Simulation summary

Within PBEsol, rhombohedral Lu$_{6}$MoO$_{12}$ is found to have a hole mass (harmonic mean over directions) of 2.012 m_e.

Within SevenNet-l3i5 (machine-learned potential), PuS in Pm-3m is found to have a volume of 21.7 Å³ per atom. In the lab, PuS (Fm-3m) shows a volume of 21.14 Å³/atom (diffraction).

Fe5Si in P-62m was studied in PET-OMat-S (machine-learned potential), where its lowest optical phonon at the zone centre (negative if imaginary) equals 181.4 cm⁻¹.

Au$_{2}$SnBi in P-6m2 (P-6m2 configuration, 100% heteroatomic pairs) was studied in PET-OMat-S (machine-learned potential), where its volume equals 25.3 Å³ per atom.

Within r²SCAN+rVV10, C$_{4}$N$_{5}$Se$_{3}$ in P-1 ((001)-plane biaxial strain: +2%, cell clamped out of plane) (remark: doubtful: the average over energy may be far from the value at the Fermi level itself, and can even change the other way) is found to have a density of states within about 0.4 eV of the Fermi level of 0.190 states/eV per atom.

Within r²SCAN, SrPdBr$_{6}$ in R-3 is found to have a bulk modulus of 24 GPa.

Within PET-MAD-S 1.6 (machine-learned potential), HfSnSe$_{2}$Te$_{2}$ in C2/m (remark: doubtful: it includes the strain energy of another functional's geometry) is found to have an energy of formation of -0.74 eV per atom.

In2TiS3 in P21/m (on the lattice of In2TiSe3) was studied in r²SCAN+rVV10, where its mean distance to the nearest neighbour equals 2.567 Å and its mean distance from the S site to its first shell of neighbours equals 2.484 Å.

Within PBEsol, GaSc$_{2}$N$_{3}$ in Amm2 (keeping the GaAl$_{2}$N$_{3}$ lattice) is found to have a mean electron mass of 0.52 electron masses.

Within SevenNet-l3i5 (machine-learned potential), Au$_{3}$Ag$_{4}$In$_{2}$ in C2/m is found to have a shear modulus (Hill average) of 7.82 GPa, a Young's modulus (Hill average) of 22.84 GPa, a Poisson's ratio (Hill average) of 0.459, a longitudinal speed of sound in a polycrystal of 2.925 km/s, a transverse speed of sound in a polycrystal of 0.801 km/s and an elastic Debye temperature of 102.1 K.

Ge$_{8}$H$_{24}$N$_{6}$NiO$_{4}$ in P-1 was studied in LDA+U, where its net moment equals 0.05 μB per atom.

V3FeAl2C2 in P3m1 (+2% biaxial strain in the (0001) plane) was studied in SOGGA, where its calculated band gap equals 0.00 eV.

Y$_{6}$ScInN$_{8}$ in P2/m (-1.6% [100] uniaxial strain) was studied in r²SCAN, where its mean electron mass equals 0.28 electron masses.

Within PBEsol, Ag$_{3}$AuCd$_{2}$O$_{8}$ in P-1 is found to have a calculated band gap of 0.91 eV.

CaAuAs in P-62m was studied in mBEEF, where its volume equals 21.0 Å³ per atom.

Cs$_{2}$CuNiCl$_{6}$ in P-3m1 was studied in WC, where its net moment equals 0.30 μB per atom.

Within HSE06, Cu$_{2}$HgSnS$_{2}$Se$_{2}$ in C2 is found to have a calculated smallest direct gap of 0.539 eV.

Within HSE06, Al$_{3}$Ga$_{4}$N$_{4}$P$_{3}$ in Imm2 is found to have a calculated smallest direct gap of 0.834 eV.

Within LDA, Co$_{2}$B (dicobalt boride) in I4/mcm (biaxial ε$_{∥}$ = +1.2%, (001) plane) is found to have a density of states within about 0.2 eV of the Fermi level of 1.147 states/eV per atom, a spin polarisation near the Fermi level of -46.99 %, a largest spin moment on one atom of 0.781 μB, a magnetocrystalline anisotropy (positive for an easy axis) of -0.028 meV/atom, a magnetocrystalline anisotropy per volume (positive for an easy axis) of -0.544 MJ/m³ and an orbital moment of the most magnetic element of 0.027 μB. In the lab, unstrained Co2B (tetragonal CuAl2-type, I4/mcm) shows an ordered moment of 0.8 μB (for Co).

Hg$_{2}$STe in R3m was studied in r²SCAN, where its volume equals 30.7 Å³ per atom.

InZnVF$_{6}$ in P312 (ferromagnetic configuration) was studied in r²SCAN, where its energy of formation equals -2.67 eV per atom.

Within HSE06, WN in P63mc is found to have a calculated band gap of 0.00 eV.

Li2BaCrO4 in I-42m (spins up-down-up-down) was studied in r²SCAN, where its largest spin moment on one atom equals 1.508 μB and its energy relative to the parallel start equals -0.571 meV per Cr atom.

Within MACE-MPA-0 (machine-learned potential), Li$_{2}$MgC$_{2}$O$_{6}$ in R-3 is found to have an elastic constant C11 of 158.6 GPa, an elastic constant C12 of 23.58 GPa, an elastic constant C13 of -16.91 GPa, an elastic constant C33 of 71.07 GPa and an elastic constant C44 of -3.48 GPa.

stibnite antimony sulfide (biaxial ε$_{∥}$ = +1.5%, (100) plane) was studied in r²SCAN+rVV10, where its calculated smallest direct gap equals 1.537 eV. Experiment gives unstrained Sb2S3 (Pnma) a smallest direct gap of 1.72 eV (single crystal, direct, optical absorption).

LaNd$_{2}$SnO in P4/mmm (biaxial ε$_{∥}$ = +2%, (001) plane) was studied in PBEsol (remark: doubtful: the cells may be in different spin or electronic states, so their differences needn't come from the stated change), where its density of states within about 0.2 eV of the Fermi level equals 3.409 states/eV per atom, its spin polarisation near the Fermi level equals 87.67 %, its largest spin moment on one atom equals 3.292 μB and its energy relative to the unstrained cell equals 8.662 meV/atom.

CrGa$_{3}$ in I4/mmm was studied in PBEsol (remark: not the ground state), where its density of states within about 0.2 eV of the Fermi level equals 0.387 states/eV per atom, its spin polarisation near the Fermi level equals 19.77 %, its shear modulus (Hill average) equals 56.55 GPa, its Young's modulus (Hill average) equals 144.7 GPa, its elastic constant C11 equals 189.8 GPa and its elastic constant C12 equals 78.27 GPa.

Al$_{7}$P$_{2}$As$_{3}$Bi$_{2}$ in R3m (biaxial ε$_{∥}$ = +1.6%, (0001) plane) was studied in r²SCAN, where its energy relative to the unstrained cell equals 5.459 meV/atom and its mean in-plane stress, positive in tension equals 2.229 GPa.

Within r²SCAN, CaPtSn in P2$_{1}$3 is found to have a calculated band gap of 0.00 eV.

Sc$_{4}$In$_{3}$Te in Cmmm was studied in TM, where its density of states within about 0.2 eV of the Fermi level equals 0.676 states/eV per atom.

RhAgIr6 in P4/mmm was studied in PBEsol+DMFT, where its largest lasting moment of a d shell in the paramagnet equals 0.102 μB, its largest instantaneous moment of a d shell equals 1.303 μB and its mass enhancement of the quasiparticles equals 1.019.

Within LDA, SO2 in Aea2 is found to have a hole mass (harmonic mean over directions) of 1.450 m_e.